FeNi (No. 221), at the lattice parameters of FePd | PBE | net magnetization 1.90 μB/atom; vs experimental value: unstrained Fe0.5Ni0.5 (alloy, Fm-3m): saturation moment per atom = 1.69 μB (experimental value quoted from Swartzendruber et al.)
LiCdCoF6 (No. 163), FM ordering | PBE | net magnetization 0.44 μB/atom
CoPtNi4Cu2 (No. 156) | PBE | net magnetization 0.54 μB/atom
FeIrP (No. 38), -1% isotropic strain within the (001) plane | PBE | net magnetization 0.69 μB/atom
Cu3Sn4O12 (No. 204) | WC | net magnetization 0.05 μB/atom
Fe8Co7Ni (No. 123), -3% isotropic strain within the (001) plane | PBE | net magnetization 2.19 μB/atom
Fe3CoPt3Ni5 (No. 47), +1.5% shear, axes [001] and [100] | PBE | net magnetization 1.27 μB/atom
Sr4Co6SeO16 (No. 42) | PBE+U | net magnetization 0.00 μB/atom
MnRuCo2Pb2 (P-3m1) | revPBE | net magnetization 0.94 μB/atom
NiPt (No. 156), -0.8% isotropic strain within the (11-20) plane | PBE | net magnetization 0.49 μB/atom; vs experimental value: unstrained NiPt (disordered, Fm-3m): saturation moment per atom = 0.25 μB (disordered, vibrating sample magnetometer)
KV6O15F (Amm2) | r2SCAN | net magnetization 0.00 μB/atom
praseodymium sesquioxide (No. 191) | LDA | net magnetization 0.78 μB/atom